First-principles data

W2GeSi3 [Cmmm], -2% uniaxial strain along [100] | SevenNet-0 (machine-learned potential) | lowest zone-centre optic mode frequency (negative when imaginary) 69.37 1/cm
Pb1 Se1 Sn1 Te1 [R3m], pressure: 2 GPa | DFT-PBEsol | lowest zone-centre optic mode frequency (negative when imaginary) 59.34 1/cm
Sn3Ge7C2 [Cm] | PET-OMAD-S (machine-learned potential) | lowest zone-centre optic mode frequency (negative when imaginary) 34.98 1/cm
Ga2 O6 Sc1 Y1 [P-3m1] | SevenNet-0 (machine-learned potential) | lowest zone-centre optic mode frequency (negative when imaginary) 104.0 1/cm
ordered InP0.5As0.5 [P3m1] | DFT-PBE | lowest zone-centre optic mode frequency (negative when imaginary) 36.13 1/cm
C1 Pb9 [I-4] | SevenNet-l3i5 (machine-learned potential) (remark: doubtful: it relaxed to a cell whose proportions differ from the given one's by over 8%) | lowest zone-centre optic mode frequency (negative when imaginary) 11.32 1/cm
Mo1 S1 Se1, 2D slab, both in-plane lattice constants changed by -1% | SevenNet-0 (machine-learned potential) | lowest zone-centre optic mode frequency (negative when imaginary) 148.3 1/cm
ordered AlAs0.5P0.5 [P-4m2] | PBE+D3(BJ) | lowest zone-centre optic mode frequency (negative when imaginary) 114.7 1/cm | orientationally averaged electronic relative permittivity εr,∞ 8.690
Al1 In1 O3 [R-3c] | DFT-PBE | lowest zone-centre optic mode frequency (negative when imaginary) -137.9 1/cm
HgZnSe2 [P3m1] | PET-OMAD-S (machine-learned potential) | lowest zone-centre optic mode frequency (negative when imaginary) 31.41 1/cm
In1 N3 Sc1 Y1 [P3m1] | DFT-PBE | lowest zone-centre optic mode frequency (negative when imaginary) 99.05 1/cm | orientationally averaged electronic relative permittivity εr,∞ 9.355 | static refractive index n(0) averaged over directions 3.059 | birefringence n∥ − n⊥ relative to the optic axis -0.057
GeSi3O8 [Immm], at 8 GPa | MACE-MPA-0 (machine-learned potential) | lowest zone-centre optic mode frequency (negative when imaginary) 208.2 1/cm
ordered AlTe0.25Se0.5S0.25, 2D slab | PET-OMAD-S+D3(BJ) (machine-learned potential) | lowest zone-centre optic mode frequency (negative when imaginary) 37.50 1/cm
rhombohedral antimony, [1-100] axis strained uniaxially by -0.75% | DFT-PBE | lowest zone-centre optic mode frequency (negative when imaginary) 102.2 1/cm
Sb2 Se2 Te1, 2D slab, both in-plane lattice constants changed by +1.5% | DFT-PBE | lowest zone-centre optic mode frequency (negative when imaginary) 50.37 1/cm
La2TiRuO6 [P4/mmm] | DFT-PBEsol | lowest zone-centre optic mode frequency (negative when imaginary) -208.2 1/cm
P2 Ru2 Y1 [I4/mmm] | DFT-PBEsol | lowest zone-centre optic mode frequency (negative when imaginary) 114.7 1/cm
1T-hafnium diselenide [P-3m1], under biaxial strain of -0.5% in the (0001) plane | CHGNet 0.3.0+D3(BJ) (machine-learned potential) | lowest zone-centre optic mode frequency (negative when imaginary) 86.02 1/cm
rh-indium oxide | PET-OMAD-S (machine-learned potential) | lowest zone-centre optic mode frequency (negative when imaginary) 121.0 1/cm
As4 Ga3 In3 Sb2 [Cm] | PET-MAD-S 1.6+D3(BJ) (machine-learned potential) | lowest zone-centre optic mode frequency (negative when imaginary) 44.74 1/cm
CdZn4S5 [R3m] | PET-MAD-S 1.6 (machine-learned potential) | lowest zone-centre optic mode frequency (negative when imaginary) 36.06 1/cm
KSrCO3F [P-6m2], +0.75% uniaxial strain along [0001] | DFT-r2SCAN | lowest zone-centre optic mode frequency (negative when imaginary) 70.64 1/cm | orientationally averaged electronic relative permittivity εr,∞ 2.244 | static refractive index n(0) averaged over directions 1.498 | birefringence n∥ − n⊥ relative to the optic axis -0.108; vs expt.: unstrained KSrCO3F (P-6m2): size of the birefringence = 0.1049 (at 1064 nm, refractive indices measured at five wavelengths)
ordered W0.25Mo0.75 [Cmmm], -4.5% [010] uniaxial strain, lateral dimensions fixed | PET-OMAD-S (machine-learned potential) | lowest zone-centre optic mode frequency (negative when imaginary) 101.1 1/cm
Au1 Li1 Te1 [Cmcm] | DFT-PBEsol | lowest zone-centre optic mode frequency (negative when imaginary) -68.14 1/cm
Ti4AlC2As [P-6m2] | MACE-MPA-0 (machine-learned potential) | lowest zone-centre optic mode frequency (negative when imaginary) 103.4 1/cm
Bi1 La1 S3 [P3m1], in the unit cell of LaYS3 | PET-OMat-S (machine-learned potential) | lowest zone-centre optic mode frequency (negative when imaginary) 56.58 1/cm
ordered Ge0.125Si0.875 [P-4m2], -3% biaxial strain parallel to (001), zero out-of-plane strain | revPBE | lowest zone-centre optic mode frequency (negative when imaginary) 97.15 1/cm
iridium oxide [P4_2/mnm] | PET-OMAD-S (machine-learned potential) | lowest zone-centre optic mode frequency (negative when imaginary) 165.7 1/cm
ordered Ga0.75Al0.25P [Pmm2], under +1.12% shear between [100] and [010] | DFT-PBEsol | lowest zone-centre optic mode frequency (negative when imaginary) 90.03 1/cm | orientationally averaged electronic relative permittivity εr,∞ 10.04 | static refractive index n(0) averaged over directions 3.168
Al2 Ni1 Rh1 [C2/m] | PET-OMat-S (machine-learned potential) | lowest zone-centre optic mode frequency (negative when imaginary) 144.2 1/cm
Ni3 Pd1 [P-6m2] | MACE-MPA-0 (machine-learned potential) | lowest zone-centre optic mode frequency (negative when imaginary) 81.88 1/cm
Re3Mn3In2C2 [Pmmm] | DFT-PBEsol (remark: not the ground state) | lowest zone-centre optic mode frequency (negative when imaginary) 70.44 1/cm